Simulation summary

r²SCAN predicts that AlCu2GeY (I4mm) (pressurized to 5 GPa) has a cell parameter a of 4.011 Å, a lattice parameter c of 10.05 Å, a mass per unit volume of 6.483 g/cc, a mean distance to the closest neighbouring atom of 2.520 Å and a ⟨d⟩ from the Ge site to its 5 NNs of 2.403 Å.
r2SCAN+D3(BJ) gives C24H28N2O4 (C2/c) a cell parameter a of 25.23 Å, a b-axis length of 5.551 Å, a lattice parameter c of 18.13 Å, a mass per unit volume of 1.303 g/cc, a mean distance to the closest neighbouring atom of 1.146 Å and a cell angle beta (conventional cell) of 124.9 °. In experiments on it, a = 25.558, b = 5.754, c = 18.256 Å (single crystal, 173 K, single-crystal X-ray diffraction, on the paper's own axes).
HSE06+D3 predicts that rhombohedral S2W has a cell parameter a of 3.144 Å, a lattice parameter c of 18.93 Å, a mass per unit volume of 7.622 g/cc, a mean distance to the closest neighbouring atom of 2.391 Å, a shortest bond length from W to its first coordination sphere of 2.391 Å and a longest W bond length in the first coordination shell of 2.391 Å. In the lab, it shows a = 3.158, c = 18.49 Å (3R) and a density of 7.73 g/cm³ (3R).
r2SCAN+rVV10 predicts that Pt5Se8Te2 (P3m1) has a cell parameter a of 3.808 Å, a lattice parameter c of 25.93 Å, a mass per unit volume of 9.497 g/cc and a mean distance to the closest neighbouring atom of 2.554 Å.
HSE06+D3 predicts that CCl3F (Pnma) (pressurized to 6 GPa) has a cell parameter a of 7.481 Å, a b-axis length of 8.304 Å, a lattice parameter c of 5.624 Å, a mass per unit volume of 2.611 g/cc, a mean distance to the closest neighbouring atom of 1.579 Å and an average distance from the Cl site to the atoms in its nearest-neighbour shell of 1.731 Å.
r²SCAN predicts that Be2HgZnTeSe3 (Cm) (-0.8% biaxial strain in the (001) plane) has a cell parameter a of 27.41 Å, a b-axis length of 3.946 Å, a lattice parameter c of 6.911 Å, a mass per unit volume of 5.937 g/cc, a mean distance to the closest neighbouring atom of 2.378 Å and a shortest bond length from Be to its first coordination sphere of 2.234 Å.
PBEsol predicts that Co6MgScTi4 (I4/mmm) (pressurized to 15 GPa) has a cell parameter a of 4.057 Å, a lattice parameter c of 17.62 Å, a mass per unit volume of 7.033 g/cc, a mean distance to the closest neighbouring atom of 2.452 Å, a shortest bond length from Co to its first coordination sphere of 2.397 Å and a longest Co bond length in the first coordination shell of 2.869 Å.
r²SCAN gives ordered Ag2FeSnSe3.5S0.5 (Pm) a cell parameter a of 6.883 Å, a b-axis length of 8.192 Å, a lattice parameter c of 7.332 Å, a mass per unit volume of 5.484 g/cc, a mean distance to the closest neighbouring atom of 2.465 Å and a cell angle beta (conventional cell) of 90.44 °.
r²SCAN gives Fe2La2O3S2 (I4/mmm) (under uniaxial strain of -1.2% in the [110] direction) a cell parameter a of 4.008 Å, a lattice parameter c of 18.08 Å, a mass per unit volume of 5.737 g/cc, a mean distance to the closest neighbouring atom of 2.297 Å, a shortest bond length from O to its first coordination sphere of 2.004 Å and a longest O bond length in the first coordination shell of 2.363 Å. When unstrained Fe2La2O3S2 (body-centred tetragonal layered oxychalcogenide, I4/mmm) is measured, a = 4.044, c = 17.895 Å (300 K, neutron powder diffraction).
r²SCAN predicts that GaMo3RhV3 (R3) has a cell parameter a of 6.891 Å, a lattice parameter c of 8.359 Å, a mass per unit volume of 8.888 g/cc and a mean distance to the closest neighbouring atom of 2.480 Å.
r²SCAN gives CoRuNi4Zn2C2 (I4/mmm) a cell parameter a of 5.311 Å, a lattice parameter c of 7.615 Å, a mass per unit volume of 8.497 g/cc and a mean distance to the closest neighbouring atom of 2.030 Å.
r2SCAN+rVV10 predicts that GePdS2Se (C2/m) (+1.5% (010) biaxial strain) has a cell parameter a of 14.54 Å, a b-axis length of 3.492 Å, a lattice parameter c of 9.503 Å, a mass per unit volume of 4.651 g/cc, a mean distance to the closest neighbouring atom of 2.287 Å and a shortest bond length from Se to its first coordination sphere of 2.384 Å.
r²SCAN gives ordered Ag2In0.5Ga0.5 (Cmcm) (-1.5% (100) biaxial strain) a cell parameter a of 8.743 Å, a b-axis length of 10.83 Å, a lattice parameter c of 4.501 Å, a mass per unit volume of 9.604 g/cc, a mean distance to the closest neighbouring atom of 2.762 Å and a shortest bond length from Ga to its first coordination sphere of 2.627 Å.
r²SCAN predicts that Pd2Si (P6_3/mmc) (pressurized to 5 GPa) has a cell parameter a of 4.149 Å, a lattice parameter c of 5.545 Å, a mass per unit volume of 9.680 g/cc, a mean distance to the closest neighbouring atom of 2.519 Å, a shortest bond length from Pd to its first coordination sphere of 2.395 Å and a longest Pd bond length in the first coordination shell of 2.772 Å. When Pd2Si (P-62m) at ambient pressure is measured, the density is 9.6 g/cm³.
r2SCAN+D3(BJ) gives C26H16 (P-1) (pressurized to 1.5 GPa) (remark: doubtful: two programs disagree under rVV10) a cell parameter a of 6.328 Å and a volumetric change of -8.913 %. Measurements on C26H16 (P-1) find a = 6.292, b = 7.673, c = 16.424 Å (single crystal, 123 K, single-crystal X-ray diffraction, on the paper's own axes).
r2SCAN+D3(BJ) predicts that ZrMoS2Te2 (P3m1) has a cell parameter a of 3.542 Å, a lattice parameter c of 13.13 Å, a mass per unit volume of 5.898 g/cc and a mean distance to the closest neighbouring atom of 2.601 Å.
r²SCAN gives MoNbW3 (Fmm2) (pressurized to 4 GPa) a cell parameter a of 3.170 Å, a b-axis length of 4.487 Å, a lattice parameter c of 22.52 Å, a mass per unit volume of 15.35 g/cc, a mean distance to the closest neighbouring atom of 2.724 Å and a shortest bond length from Mo to its first coordination sphere of 2.714 Å.
HSE06 gives Li2O (Pnma) (at 4 GPa) a cell parameter a of 4.983 Å, a b-axis length of 3.036 Å, a lattice parameter c of 5.721 Å, a mass per unit volume of 2.293 g/cc, a mean distance to the closest neighbouring atom of 1.915 Å and a shortest bond length from O to its first coordination sphere of 1.907 Å. Measurements on Li2O (Fm-3m) at ambient pressure find a density of 2.012 g/cm³ (given as specific gravity).
r²SCAN predicts that BaCuOS (Pmmm) has a cell parameter a of 4.143 Å, a b-axis length of 4.363 Å, a lattice parameter c of 4.453 Å, a mass per unit volume of 5.135 g/cc, a mean distance to the closest neighbouring atom of 2.400 Å and a shortest bond length from S to its first coordination sphere of 2.182 Å.
r2SCAN+D3(BJ) gives Br (C2/m) a cell parameter a of 7.062 Å, a b-axis length of 4.055 Å, a lattice parameter c of 5.255 Å, a mass per unit volume of 3.932 g/cc, a mean distance to the closest neighbouring atom of 2.319 Å and a cell angle beta (conventional cell) of 116.2 °. In the lab, Br2 (orthorhombic, Cmce) shows a density of 4.1 g/cm³.
r²SCAN gives AgSr5 (P4/mmm) a cell parameter a of 4.089 Å, a lattice parameter c of 16.69 Å, a mass per unit volume of 3.248 g/cc, a mean distance to the closest neighbouring atom of 3.761 Å, a shortest bond length from Sr to its first coordination sphere of 3.432 Å and a longest Sr bond length in the first coordination shell of 4.360 Å.
r²SCAN gives Pt5SnP (P4/mmm) a cell parameter a of 3.955 Å, a lattice parameter c of 7.111 Å, a mass per unit volume of 16.80 g/cc and a mean distance to the closest neighbouring atom of 2.539 Å.
r²SCAN predicts that CsHgNO3Cl2 (P63/mmc) has a cell parameter a of 5.936 Å, a lattice parameter c of 11.42 Å, a mass per unit volume of 4.446 g/cc, a mean distance to the closest neighbouring atom of 1.934 Å, a shortest bond length from Cl to its first coordination sphere of 2.314 Å and a longest Cl bond length in the first coordination shell of 2.314 Å.
PBEsol gives Ag5Al7 (Amm2) a cell parameter a of 3.880 Å, a b-axis length of 6.161 Å, a lattice parameter c of 16.35 Å, a mass per unit volume of 6.189 g/cc and a mean distance to the closest neighbouring atom of 2.688 Å.